First-principles data

1. Mg3Zn3S4Se2 (space group R3, #146), 1 + 1 superlattice: PET-MAD-S 1.6 (machine-learned potential) bulk modulus K 61 GPa
2. Nb4CNO2 (space group R-3m), 1 + 1 superlattice: PBEsol formation energy -1.35 eV per atom
3. MoSTe, two-dimensional crystal, two layers, parallel, S over Te: HSE06 computed band-gap energy 0.31 eV
4. Mg2CdAsP (space group P-4m2, #115), 2 + 2 superlattice: PBEsol (remark: doubtful: differences from other cells or methods may come from unequal k-meshes, smearings or other settings) N(E) within ~0.4 eV of E_F 0.136 states/eV per atom
5. ordered InSe0.5S0.5, two-dimensional crystal, two layers, turned 180°, S over Se: BLYP+D3(BJ) (remark: doubtful) valence band maximum below the vacuum level 5.36 eV
6. iron monoboride (space group Pnma, #62): PBEsol N(E) within ~0.4 eV of E_F 0.791 states/eV per atom, near-E_F spin polarization -65.71 %, max. atomic spin moment m_s 1.164 μ_B [experiment: ordered moment = 1.1 μB (for Fe, 4 K, magnetisation)]
7. ordered Al0.5Ga0.5As (space group P3m1, #156), 1 + 1 superlattice: HSE06 computed band-gap energy 1.55 eV
8. MnFeCo2Pt2Ni2 (space group Pmmm), 1 + 1 superlattice: PBE atomic volume 12.6 Å³ per atom